PET-OMAD-S+D3(BJ) (machine-learned potential) predicts that GaS [C2/m] has a volume of 20.0 Å³/atom. In the lab, GaS (P63/mmc) shows a volume of 21.57 Å³/atom (diffraction).

HISS gives the (110) surface of Sr5N2S2 [C2/m] (13.4 Å film) a calculated band gap of 1.83 eV.